Simulation summary

DFT (PBEsol) predicts that MgLa2 (I4/mmm) (P = 6 GPa) has a cell volume per atom of 27 Å³ per atom. HSE12s predicts that Ti4O5 (I4/m) has a cell volume per atom of 10 Å³ per atom. As measured, C6H12O2 (P-1) has a volume of 8.85 Å³/atom (150 K, diffraction). r2SCAN+D3(BJ)-ATM predicts that C6H12O2 (P-1) has a cell volume per atom of 8 Å³ per atom. PET-OMAD-S (machine-learned potential) gives VNi2Si (P2_1/m) a cell volume per atom of 11 Å³ per atom. PET-OMat-S (machine-learned potential) predicts that CoPt6Sn (P4/mmm) ((001) biaxial strain, ε = +1%) has a cell volume per atom of 16 Å³ per atom. r2SCAN meta-GGA predicts that TiMoCo6 (P-6m2) (-1% biaxial strain in the (0001) plane) has a cell volume per atom of 11 Å³ per atom. r2SCAN+SOC gives CsBiSSe (R3m) ((0001) biaxial strain, ε = +1.6%) a cell volume per atom of 33 Å³ per atom. Measurements on C8H20Cl4Se2Sn (P21/c) at ambient pressure find a volume of 11.92 Å³/atom (120 K, diffraction). rVV10 predicts that C8H20Cl4Se2Sn (P2_1/c) (P = 1 GPa) has a cell volume per atom of 11 Å³ per atom. DFT (PBEsol) gives Pb3STe2 (P-3m1) a cell volume per atom of 31 Å³ per atom. PET-OMat-S (machine-learned potential) gives FePt3Ni8 (P2/m) a cell volume per atom of 12 Å³ per atom. rVV10 gives CCl2F3I (Cmce) (+2.4% [001] uniaxial strain) a cell volume per atom of 21 Å³ per atom. r2SCAN meta-GGA gives Ba4ZrTaRu2O12 (R-3m) a cell volume per atom of 14 Å³ per atom.